Calculated properties

compound  symmetry  functional  result  experimental value
orthorhombic VBaKO₄  #62  HSE06  calculated minimum direct energy gap 5.65 eV  -
monoclinic BiBaBS₄  #12  r2SCAN+rVV10  calculated minimum direct energy gap 2.33 eV  band gap 2.34 eV (experimental value quoted from Geng et al.)
trigonal Sb₄SiTe₇  #164  HSE06  calculated minimum direct energy gap 0.28 eV; calculated electronic band gap Eg with SOC included 0.00 eV  -
orthorhombic aluminum antimonate (AlSbO₄)  #65  HSE06  calculated minimum direct energy gap 3.82 eV; calculated electronic band gap Eg with SOC included 3.82 eV  -
Sc3MoN4  P2/c  HSE06  calculated minimum direct energy gap 1.45 eV; ρ 5.49 g/cm^3; energy above the convex hull of competing phases -11 meV atom⁻¹  -
BaBi2O4  C2/m  HSEsol  calculated minimum direct energy gap 3.94 eV; ρ 7.00 g/cm^3; energy above the convex hull of competing phases -30 meV atom⁻¹  -
triclinic SnHf₃O₈  #2  HSE06  calculated minimum direct energy gap 5.15 eV; calculated electronic band gap Eg with SOC included 5.15 eV; ρ 9.31 g/cm^3; energy above the convex hull of competing phases 43 meV atom⁻¹  -
orthorhombic MnZnGeO₄  #62  r2SCANh  calculated minimum direct energy gap 2.39 eV; ρ 5.25 g/cm^3; energy above the convex hull of competing phases 26 meV atom⁻¹  -